A neutral S vacancy (site 3 of 7) in ZrSn3S7Se (space group Pm) (36-atom cell, from the pure elements) was studied in BEEF-vdW (remark: doubtful: it includes the strain energy of another functional's geometry), where its defect formation enthalpy ΔH_f equals 1.32 eV.
Within SevenNet-0 (machine-learned potential), a neutral nickel monovacancy (next to 8 Al, 1 Co and 5 Ni) in Ru2CoNi3Al6 (space group P4mm) (48-atom supercell, referenced to the pure elements) is found to have a defect formation enthalpy ΔH_f of 1.29 eV.
Carbon incorporated on the nitrogen sublattice (4-fold site) in Hf4N5 (space group I4/m) (1/20 substitution) was studied in PET-OMat-S (machine-learned potential), where its substitutional energy equals 2.49 eV.
the Sn2GeSi(110) surface (space group I-42d) (6.4 Å layer with hydrogen surface passivation) was studied in PBEsol+D3(BJ), where its CBM depth below vacuum equals 3.49 eV.
Experiment gives CdZn3O4 (alloy, P63mc) a band gap of 2.46 eV (film, near-band-edge luminescence). Within BLYP, CdZn3O4 (space group Pm) is found to have a computed largest energy gap near the Fermi level of 0.471 eV and a computed electronic gap between occupied and empty levels of 0.471 eV.
Within DFT (PBEsol), the (001) surface of Na2Cu2ZrS4 (space group C2/m) (19.5 Å film) is found to have a surface energy of 0.32 J m-2.
Within HSE12s, phosphorus incorporated on the antimony sublattice in BaLaPd2Sb2 (space group P-3m1) (1/8 substitution) (remark: doubtful) is found to have a density of electronic states g(E) within roughly 0.4 eV on either side of the Fermi level of 0.280 states/eV per atom.
β-LiSn (space group I4_1/amd) was studied in HSE06 hybrid DFT, where its density of electronic states g(E) within roughly 0.4 eV on either side of the Fermi level equals 0.224 states/eV per atom.
A neutral B interstitial in Pt6AuSn (space group P4/mmm) (32-atom cell, from the pure elements) was studied in r2SCAN meta-GGA, where its defect formation enthalpy ΔH_f equals -0.71 eV.
A neutral vanadium monovacancy in VTe2H (space group R3m) (supercell of 28 atoms) was studied in rVV10 (remark: doubtful), where its M_tot per cell equals 0.292 Bohr magnetons and its max. atomic spin moment m_s equals 0.026 Bohr magnetons.
Within sX-LDA, the (100) surface of Al5P2Sb3 (space group Imm2) (6.2 Å film) is found to have a computed bandgap of 0.38 eV.
Within HSE06 hybrid DFT, the CoPd4Ni3(11-20) surface (space group P3m1) (3.9 Å thick) is found to have a computed bandgap of 0.00 eV.
Within MACE-MPA-0 (machine-learned potential), a neutral Hf interstitial in BaHfAs2 (space group P63/mmc) (32-atom cell, from the pure elements) is found to have a defect formation enthalpy ΔH_f of 1.45 eV.
Within HSE06 hybrid DFT, the Co2PtNi(100) surface (space group I4/mmm) (5.4 Å thick) (remark: doubtful: the cells may be in different spin or electronic states, so their differences needn't come from the stated change) is found to have a density of electronic states g(E) within roughly 0.2 eV on either side of the Fermi level of 0.317 states/eV per atom, a near-E_F spin polarization of -30.25 % and a max. atomic spin moment m_s of 2.304 Bohr magnetons.
the BaIn2Te4(101) surface (space group P4/nbm) (8.1 Å thick) was studied in DFT-LDA, where its ionization energy equals 5.29 eV.
Zn6S2TeSe3 (space group P1) was studied in Stillinger-Weber (force field), where its B_0 equals 78 GPa.
Within r2SCAN meta-GGA, LaFe2Si (space group R3m) is found to have a total magnetic moment per atom of 0.79 μB per atom.
Within r2SCAN meta-GGA, a neutral boron monovacancy (site 2 of 5) in LiB6C (space group Amm2) (supercell of 64 atoms) is found to have a M_tot per cell of 1 Bohr magnetons and a max. atomic spin moment m_s of 0.281 Bohr magnetons.
A neutral Ag vacancy in Sc2PdAg (space group P4/mmm) (32-atom cell) was studied in r2SCAN meta-GGA, where its density of electronic states g(E) within roughly 0.4 eV on either side of the Fermi level equals 0.772 states/eV per atom.
An isolated sheet of InGa5Te3Se3 was studied in HISS (remark: doubtful), where its ionization energy equals 5.98 eV.
the Sc4BBrCl4(010) surface (space group C2/m) (3.6 Å thick) was studied in r²SCAN+SOC (remark: doubtful: it includes the strain energy of another functional's geometry), where its surface energy equals 0.78 J m-2.
Within HSE06 hybrid DFT, a neutral iron monovacancy in Ta3Fe (space group Pm-3n) (supercell of 32 atoms) is found to have a density of electronic states g(E) within roughly 0.4 eV on either side of the Fermi level of 0.501 states/eV per atom.
Within r2SCAN meta-GGA, a neutral Nb-on-Pt antisite in Nb4Pt (space group Fmmm) (35-atom cell) is found to have an average outward displacement of the defect's nearest neighbors of 0.022 Å and a maximum atomic displacement in the host lattice of 0.118 Å.
The (100) surface of ZrAsS (space group Immm) (7.2 Å film) was studied in HSE06 hybrid DFT (remark: doubtful: it includes the strain energy of another functional's geometry), where its surface energy equals 1.32 J m-2.
Within vdW-DF3-opt1, the (100) surface of Pd2InSb (space group P21/c) (7.9 Å film) is found to have an E_vac − E_F of 4.51 eV.
Fe5CoPdPt3 (space group Pmm2) was studied in r²SCAN+rVV10, where its total magnetic moment per atom equals 1.91 μB per atom.
the V4Mo3(0001) surface (space group R-3m) (18.6 Å thick) was studied in PET-OMAD-S (machine-learned potential), where its surface energy equals 3.06 J m-2.
Manganese incorporated on the niobium sublattice in LiNbO2 (space group P6_3/mmc) (1/8 substitution) was studied in TM, where its M_tot per cell equals 2 Bohr magnetons and its max. atomic spin moment m_s equals 3.229 Bohr magnetons.
Within DFT (PBEsol), Ti substituting for Nb in Cu3Nb2O8 (space group P-1) (1 in 4) (remark: not the ground state; doubtful: the moment doesn't fit the electron count, so bands are partly filled on this k-mesh) is found to have a density of electronic states g(E) within roughly 0.4 eV on either side of the Fermi level of 0.350 states/eV per atom, a near-E_F spin polarization of -1.03 %, a M_tot per cell of 4.178 Bohr magnetons and a max. atomic spin moment m_s of 0.498 Bohr magnetons.
Within r2SCAN meta-GGA, RhPt3Sb8 (space group R-3) is found to have a length of lattice vector a of 9.181 Å, a unit-cell edge length c of 11.21 Å, a density of 10.12 g cm⁻³, a mean nearest-neighbour (NN) spacing of 2.666 Å and a shortest nearest-neighbor distance of 2.647 Å.
Calcium incorporated on the molybdenum sublattice in 2H-MoSe2 (space group P6_3/mmc) (with 12.5% calcium) was studied in r²SCAN+D3(BJ) (remark: doubtful: the moment doesn't fit the electron count, so bands are partly filled on this k-mesh), where its M_tot per cell equals 2.312 Bohr magnetons and its max. atomic spin moment m_s equals 0.534 Bohr magnetons.
CoSnO3 (space group R-3) was studied in r2SCAN meta-GGA, where its max. atomic spin moment m_s equals 2.695 Bohr magnetons.